DFT results

TiNiGe (P-62m), +0.8% biaxial strain in the (10-10) plane / DFT (r2SCAN) / lattice parameter c 3.728 Å / theoretical density 7.168 g/cm3 / average nearest-neighbour interatomic distance 2.462 Å / shortest Ni nearest-neighbour distance 2.369 Å / distance from nickel to the furthest atom in its first coordination sphere 2.981 Å / strain along the (10-10) plane normal -0.722 % [experiment: unstrained TiNiGe (NiTiSi type, Pnma): density = 7.11 g/cm³ (293 K, X-ray density, X-ray diffraction)]
monoclinic Cu2Co2Al7 (C2/m, #12) / DFT (r2SCAN) / ⟨dNN⟩ (Cu site, 11-fold coordination) 2.573 Å
tetragonal UCo2Ge2 (I4/mmm, #139), biaxially strained by +2.4% in the (001) plane / hybrid DFT (HSE06) / theoretical band gap 0.00 eV [experiment: unstrained UCo2Ge2 (LT, ThCr2Si2 type, I4/mmm): band gap = 0 eV (a metal, no gap)]
hexagonal LaB4C4 (P-6m2, #187), biaxially strained by +2.4% in the (0001) plane / hybrid DFT (HSE06) / theoretical band gap 0.00 eV
trigonal Ag2CuAl3 (P3m1, #156) / MACE-MPA-0 (machine-learned potential) / volume 15.9 Å³ per atom
L12 FePt3 (Pm-3m, #221), uniaxial strain ε = -0.8% along [111] / MACE-MPA-0 (machine-learned potential) (remark: not the ground state) / volume 14.9 Å³ per atom [experiment: unstrained FePt3 (Pm-3m): volume = 14.42 Å³/atom (diffraction)]
cubic Fe8Co4GaGe3 (P-43m, #215) / SevenNet-l3i5 (machine-learned potential) / compression modulus 141 GPa
tetragonal Mg2SnTe4 (I-42m, #121) / SevenNet-l3i5+D3(BJ) (machine-learned potential) (remark: doubtful: it relaxed to a cell whose proportions differ from the given one's by over 8%) / softest optical mode frequency at q = 0 (negative if unstable) 50.59 cm⁻¹
UPS (P4/nmm) / BEEF-vdW / magnetization M 0.81 Bohr magnetons per atom [experiment: saturation moment per atom = 0.3467 μB (5 K, spontaneous moment from easy-axis magnetisation)]
cubic hafnium oxysulfide (P213, #198), ε = +3% along [001], all other strain components zero / DFT (PBEsol) / softest optical mode frequency at q = 0 (negative if unstable) 99.01 cm⁻¹ / ε∞ (isotropic average) 7.253 / n_avg (long-wavelength limit, mean over directions) 2.693
trigonal NaCaLuF6 (P3, #143) / DFT (PBEsol) / effective mass of electrons 0.52 m0
MgTaPd2 (Cmmm) / PET-MAD-S 1.6 (machine-learned potential) / volume 15.9 Å³ per atom
PbB2O4 (Cccm) / SCAN / theoretical band gap 2.70 eV
tetragonal TaPt6Sn (P4/mmm, #123) / WC / theoretical band gap 0.00 eV
monoclinic KOsOCl4 (C2/m, #12), uniaxial strain ε = +1.6% along [010] / rev-vdW-DF2 / magnetization M 0.13 Bohr magnetons per atom
cubic VCu (Pm-3m, #221) / hybrid DFT (HSE06) / theoretical band gap 0.00 eV
orthorhombic Nb16CuPt (Cmmm, #65), biaxially strained by +2.4% in the (010) plane, cell otherwise fixed / hybrid DFT (HSE06) / theoretical band gap 0.00 eV
tetragonal Ag2Bi2ZrO4Se2 (I4/mmm, #139) / BEEF-vdW / theoretical band gap 0.77 eV
monoclinic MgZnSSe (P2/m, #10) / DFT (PBEsol) / volume 17.9 Å³ per atom
Y2MnCuSi4 (Amm2) / DFT (LDA) / density of electronic states g(E) within roughly 0.2 eV on either side of the Fermi level 0.700 states/eV per atom / spin polarisation of the electronic states near the Fermi level -24.36 % / largest local magnetic moment (spin contribution) 0.831 μ_B
PdFe2CoNi (P4mm) / PET-OMat-S (machine-learned potential) (remark: without LO-TO splitting) / highest-frequency Γ mode without LO–TO splitting 265 cm⁻¹
rhombohedral Ti5V2 (R-3m, #166) / DFT (PBEsol) / density of electronic states g(E) within roughly 0.2 eV on either side of the Fermi level 1.589 states/eV per atom
orthorhombic Co3Ir3Al5Ge (Cmm2, #35) / MACE-MPA-0 (machine-learned potential) (remark: without LO-TO splitting) / highest-frequency Γ mode without LO–TO splitting 380 cm⁻¹
tetragonal Fe2InSi (P4/mmm, #123), (110)-layered antiferromagnetic order / DFT (PBEsol) / volume 12.5 Å³ per atom